DFT results

* BaCoF₅ (space group C2/m): r²SCAN+U V/N 14 Å^3/atom
* LiPtRhO₄ (space group Imma): r²SCAN V/N 11 Å^3/atom
* Ni₄PdPt (space group F4̄3m): r²SCAN V/N 12 Å^3/atom
* C₅H₅BBrNO₂ (space group P2₁/c): r²SCAN+rVV10 V/N 11 Å^3/atom; vs lab value: volume 11.58 Å³/atom (120 K, diffraction)
* FeCuZn₆ (space group P4/mmm): r²SCAN V/N 13 Å^3/atom
* TlBaFe₂Br₈ (space group P1): r²SCAN+U+rVV10 V/N 35 Å^3/atom
* AuCH₅SBr₃ (space group P1): r²SCAN+rVV10 V/N 17 Å^3/atom
* LaIrPdSn₂ (space group P4/nmm): r²SCAN V/N 22 Å^3/atom
* RbBaHgBr₅ (space group C2/c): r²SCAN+rVV10 V/N 41 Å^3/atom
* C₈H₁₂Cu₂O₈P₂ (space group P2₁/c): r²SCAN+rVV10 V/N 9 Å^3/atom; vs lab value: volume 9.40 Å³/atom (90 K, diffraction)
* Li₂AgTcCl₈ (space group C2/m): r²SCAN V/N 24 Å^3/atom
* Na₂SrHgSb₂ (space group Pmc2₁): r²SCAN+rVV10 V/N 29 Å^3/atom
* Y₂RhCuAl₄ (space group Amm2): r²SCAN V/N 19 Å^3/atom
* RbCuZrTe₃ (space group P2₁/m): r²SCAN+rVV10 V/N 31 Å^3/atom
* CrMo₂Te₂Se₄ (space group Pc): r²SCAN+rVV10 V/N 22 Å^3/atom
* Mg₂Ag₃Al₂ (space group C2/m): r²SCAN V/N 17 Å^3/atom
* C5H8AgBrN2 (space group C2/m): r²SCAN+rVV10 V/N 11 Å^3/atom; vs lab value: volume 11.50 Å³/atom (293 K, diffraction)
* Mg₂Cu₂Ga₃ (space group C2/m): r²SCAN V/N 16 Å^3/atom
* LaY₂PuS₄ (space group P2/m): r²SCAN V/N 23 Å^3/atom
* Rb₂Ac₂ZrS₆ (space group C2/m): r²SCAN+rVV10 V/N 32 Å^3/atom
* Ni₂GaSi₃ (space group C222₁): r²SCAN V/N 13 Å^3/atom
* Au₈Al₂Bi (space group C2/m): r²SCAN V/N 18 Å^3/atom
* Mg₅Au₄In (space group P4/mmm): r²SCAN V/N 19 Å^3/atom
* Rh₂Zn₂Si (space group P4/mbm): r²SCAN V/N 15 Å^3/atom
* CsPbTaO₄ (space group P2₁/m): r²SCAN+rVV10 V/N 21 Å^3/atom
* Tl2UF7 (space group C2/c): r²SCAN+U V/N 18 Å^3/atom
* BaInAl (space group C2/m): r²SCAN V/N 30 Å^3/atom
* Ra₃Sc₂O₅F₂ (space group I4/mmm): r²SCAN V/N 17 Å^3/atom
* YAgSe₂ (space group Cm): r²SCAN V/N 25 Å^3/atom
* TaPt₁₄Cu (space group P4/mmm): r²SCAN V/N 15 Å^3/atom
* CoNi₅Pt₆ (space group Cmmm): r²SCAN V/N 13 Å^3/atom
* Y₁₆Mg₃Pd₄Al (space group R3m): r²SCAN V/N 28 Å^3/atom